First-principles data

[r²SCAN] AgGaGeO4 in I-4, keeping the AgAlGeO4 lattice: calculated smallest direct gap = 1.964 eV
[DFT-LDA] Mn2Ni3Cu in P4/mmm: magnetic moment = 0.00 μB/atom
[GGA-PBEsol] KHIBr in P6_3mc: bulk modulus = 8 GPa
[MACE-MPA-0 (machine-learned potential)] V10CoNi in C2/m (remark: doubtful: the cell and its end members may not have kept one structure): energy of mixing from V5Co and V5Ni in the Cmmm structure = 1.964 meV/atom
[r²SCAN] LiTiRhPb in F-43m (remark: doubtful): electron effective mass = 4.70 m_e
[HSEsol] RbCrF6 in R-3, (0001)-plane biaxial strain: -1.2%: largest spin moment on one atom = 0.886 μB, energy relative to the unstrained cell = 0.465 meV/atom, mean in-plane stress, positive in tension = -0.429 GPa
[GGA-PBEsol] chalcopyrite zinc silicon nitride: bulk modulus = 212 GPa
[HSE] TiAlSi in P-62m: calculated band gap = 0.00 eV
[GGA-PBEsol] TaTiGe2Si2 in Amm2: resistivity at 300 K = 21.2 μΩ cm
[HSE] SiO2 (silicon dioxide) in Ibam (remark: without LO-TO splitting): highest zone-center phonon = 1224 cm-1 [measured: SiO2 (rutile (stishovite), P42/mnm): highest zone-centre phonon = 967 cm⁻¹ (Raman scattering)]
[r²SCAN] AlGa3S2Se4 in Cm: static dielectric constant = 7.4
[r²SCAN] Cs2TiBr6 in Fm-3m: density = 4.155 g/cm³, mean distance to the nearest neighbour = 2.814 Å, lattice constant a = 10.82 Å, mean distance from the Ti site to its 6 nearest neighbours = 2.524 Å [measured: a = 10.57 Å (K2PtCl6 type, X-ray powder diffraction)]
[DD-RSH-CAM] ScInS3 in P21/m, -0.75% uniaxial strain along [010]: calculated band gap = 3.37 eV
[r²SCAN] K2NbO3F in I4mm: formation energy = -2.82 eV/atom
[HSE] LaCuAu2 in I4/mmm: calculated band gap = 0.00 eV
[GGA-PBEsol] TiCu5 in Cmmm: density of states within about 0.2 eV of the Fermi level = 0.767 states/eV per atom, shear modulus (Hill average) = 52.27 GPa, Young's modulus (Hill average) = 141.3 GPa, Poisson's ratio (Hill average) = 0.352, longitudinal speed of sound in a polycrystal = 5.242 km/s, transverse speed of sound in a polycrystal = 2.508 km/s
[GGA-PBEsol] FeCo4Al3 in P4/mmm: formation energy = -0.46 eV/atom
[r²SCAN] In2BiSbS6 in Pmn2_1, (100)-plane biaxial strain: -0.75%: calculated band gap = 1.73 eV
[r²SCAN] Ca3Al2S6 in R3: electron effective mass = 0.44 m_e
[r²SCAN] SrVP2O8 in C2/m: lattice constant a = 7.964 Å, lattice constant b = 5.199 Å, lattice constant c = 7.363 Å, density = 3.590 g/cm³, mean distance to the nearest neighbour = 1.644 Å, β of the conventional cell = 94.58 °
[HSE] ThCdNAs in R-3m, +0.75% [11-20] uniaxial strain: lowest optical phonon at the zone centre (negative if imaginary) = 63.79 cm⁻¹
[HSE] MgCd5S4TeSe in Cm: formation energy = -0.84 eV/atom
[r²SCAN] InAl3P3As in Pmm2, (001)-plane biaxial strain: +1.5%: lowest optical phonon at the zone centre (negative if imaginary) = 77.02 cm⁻¹, mean electronic relative permittivity = 8.106, long-wavelength refractive index (mean over directions) = 2.847
[GGA-PBEsol] HfMoVN3 in Imm2: formation energy = -1.09 eV/atom
[MACE-MPA-0 (machine-learned potential)] Ga2Al3Se8 in C2/m (remark: without LO-TO splitting): highest zone-center phonon = 285 cm-1
[r²SCAN] Li2MgIn in Fm-3m: lattice constant a = 6.674 Å, density = 3.418 g/cm³, mean distance to the nearest neighbour = 2.890 Å
[PET-OMat-S (machine-learned potential)] GeCd2Zn3O6 in R3 (remark: without LO-TO splitting): highest zone-center phonon = 549 cm-1
[r²SCAN] CdZnSe2 in P6_3mc: density = 5.423 g/cm³, mean distance to the nearest neighbour = 2.506 Å, lattice constant a = 4.154 Å, lattice constant c = 13.76 Å, mean distance from the Cd site to its 4 nearest neighbours = 2.621 Å
[mTASK] Sr2CaSnTe2Se2 in P2/m: hole mass (harmonic mean over directions) = 0.692 m_e
[r2SCAN+rVV10] MAX-phase Zr2InN: volume = 17.3 Å³/atom
[r²SCAN] delafossite PdCoO2 in R-3m, -0.75% [1-100] uniaxial strain: lowest optical phonon at the zone centre (negative if imaginary) = 161.8 cm⁻¹
[r²SCAN] BaLaNi2P2 in P-3m1 (remark: without LO-TO splitting): highest zone-center phonon = 296 cm-1